We ran PBE+D3(BJ) on the (100) surface of GeSiO4 (space group Cmmm) (12.3 Å film) and found that its electron affinity is 5.45 eV. When RuNiSi₂ (space group P2₁, No. 4) is calculated with optB88-vdW (remark: doubtful: it includes the strain energy of another functional's geometry), the energy of formation is -0.46 eV per atom. We ran vdW-DF on the CoSbO₄ (110) surface (space group Imma, No. 74) (6.3 Å thick film) and found that its calculated band gap is 0.47 eV. When the BaCd₂Sb₂ (112̄0) surface (space group P3̄m1, No. 164) (9.7 Å thick film) is calculated with MACE-MPA-0 (machine-learned potential), the surface energy is 0.43 J/m². When the Sr₂HfSiO₆ (110) surface (space group Fm3̄m, No. 225) (5.5 Å thick film) is calculated with r²SCAN, the mean distance to the nearest neighbour is 1.915 Å, the distance between the film's outermost nuclei is 5.613 Å and the shortest distance between two atoms is 1.655 Å. When Ge substituting for Si (site 3 of 4) in TiTaSi4 (space group Amm2) (25% Ge) is calculated with r²SCAN, the density of states within about 0.4 eV of the Fermi level is 0.403 states/eV per atom. We ran GGA-PBEsol on a (001) slab of aluminum hydride (AlH₃) (space group Pnnm, No. 58) (8.6 Å thick film) and found that its distance between the film's outermost nuclei is 8.156 Å and its shortest distance between two atoms is 1.618 Å. We ran GGA-PBE on Ge substituting for As (site 2 of 2) in NbMoAs2 (space group P-3m1) (1 in 16) (remark: doubtful: it includes the strain energy of another functional's geometry) and found that its substitution energy is 0.39 eV. When the CoNiAl (112̄0) surface (space group P3m1, No. 156) (6.5 Å thick film) is calculated with GGA-PBE, the net moment is 0.46 μB per atom. When Al₅InP₆ (space group Cm, No. 8) is calculated with GGA-PBE (remark: doubtful: it includes the strain energy of another functional's geometry), the energy of formation is -0.55 eV per atom. When the (010) surface of Be2CdZnTe3Se (space group Cm) (8.2 Å film) is calculated with HSE06@PBE, the calculated band gap is 2.94 eV. We ran MACE-MPA-0 (machine-learned potential) on the wurtzite gallium arsenide (112̄0) surface (8.0 Å thick film) and found that its surface energy is 0.51 J/m². In the lab, GaAs (zinc-blende, F-43m) shows a surface energy of 0.86 J/m² ((110) face). When the (11-20) surface of CSi3 (space group P3m1) (5.1 Å film) is calculated with PBE+D3(BJ) (remark: doubtful: it includes the strain energy of another functional's geometry), the surface energy is 1.19 J/m². When a (110) slab of GST (Ge₂Sb₂Te₅) (space group P1̄, No. 2) (10.1 Å thick film) is calculated with GGA-PBE (remark: doubtful: it includes the strain energy of another functional's geometry), the surface energy is 0.11 J/m². When the (010) surface of TaW (space group P2/m) (15.9 Å film) is calculated with rev-vdW-DF2, the work function is 4.95 eV. When the ordered TaW₀.₅Mo₀.₅ (010) surface (space group Immm, No. 71) (4.6 Å thick film) is calculated with SevenNet-0 (machine-learned potential), the surface energy is 2.65 J/m². We ran Stillinger-Weber (force field) on a nanosheet of MoSeTe and found that its mean in-plane Young's modulus of the sheet is 88.78 N/m. We ran HSE03 on the t-hafnium oxide (100) surface (3.6 Å thick film) and found that its calculated smallest direct gap is 5.253 eV. Measurements on bulk HfO2 (phase not stated) find a smallest direct gap of 5.9 eV. We ran GGA-PBE on Ga substituting for Zn in Li4Zn4As3P (space group P-43m) (25% Ga) and found that its lattice constant a is 5.997 Å and its mean distance from the doped site to its 4 nearest neighbours is 2.642 Å. We ran PET-OMat-S (machine-learned potential) on the (311) surface of Mo (space group Im-3m) (5.7 Å film) and found that its surface energy is 2.97 J/m². Measurements on Mo (Im-3m) find a mean surface energy of 2.6 J/m². When SnSiGeN4 (space group Pm) is calculated with PET-MAD-S 1.6 (machine-learned potential), the longitudinal speed of sound in a polycrystal is 6.869 km/s, the transverse speed of sound in a polycrystal is 3.650 km/s and the elastic Debye temperature is 517.5 K. When zinc-blende CdS (space group F-43m) is calculated with rSCAN (remark: doubtful: it includes the strain energy of another functional's geometry), the energy of formation is -0.79 eV per atom. Experimentally, it has a formation enthalpy of -148 kJ/mol (give or take 0.022, at 298 K, by oxide melt solution calorimetry). We ran GGA-PBEsol on the L12 Fe₃Ge (111) surface (8.3 Å thick film) and found that its density of states within about 0.2 eV of the Fermi level is 0.672 states/eV per atom, its spin polarisation near the Fermi level is -51.67 % and its largest spin moment on one atom is 2.262 μB. We ran GGA-PBE on an In dopant on a Cd site (In_Cd) (site 2 of 2) in MgCd₂Zn₃O₆ (space group P3m1, No. 156) (1/6 substitution) and found that its calculated gap between filled and empty levels is 0.000 eV. We ran r²SCAN on the CsCl-type LaZn (110) surface (space group Pm3̄m, No. 221) (13.3 Å thick film) (remark: doubtful: it includes the strain energy of another functional's geometry) and found that its surface energy is 0.83 J/m². When Li2Sn5 (space group P4/mbm) is calculated with PBE+D3(BJ), the volume is 23.0 Å³ per atom. Measurements on it find a volume of 23.56 Å³/atom (diffraction). When ordered Zn₀.₇₅Cd₀.₂₅Te₀.₇₅Se₀.₂₅ (space group R3m, No. 160) is calculated with r²SCAN, the hole mass (harmonic mean over directions) is 0.240 m_e and the energy of mixing from Zn3CdTe4 and Zn3CdSe4 in the P-43m structure is 15.70 meV/atom. We ran GGA-PBEsol on the (11-20) surface of InAlPSb (space group R3m) (10.5 Å film) and found that its surface energy is 0.38 J/m². When the ordered Mg₀.₅Zn₀.₅O (112̄0) surface (space group R3̄m, No. 166) (7.6 Å thick film) is calculated with PET-OMAD-S+D3(BJ) (machine-learned potential), the surface energy is 2.45 J/m². When the Sn₃SSeTe (112̄0) surface (space group P3m1, No. 156) (8.5 Å thick film) is calculated with optB86b-vdW, the electron affinity is 3.85 eV. We ran vdW-DF-cx on the ordered Hf₀.₅Zr₀.₅N (112̄0) surface (space group P6̄m2, No. 187) (9.4 Å thick film) (remark: doubtful: it includes the strain energy of another functional's geometry) and found that its surface energy is 3.15 J/m². We ran r²SCAN on the (100) surface of WGe2 (space group I4/mmm) (6.6 Å film) and found that its mean distance to the nearest neighbour is 2.620 Å, its distance between the film's outermost nuclei is 5.133 Å and its shortest distance between two atoms is 2.579 Å.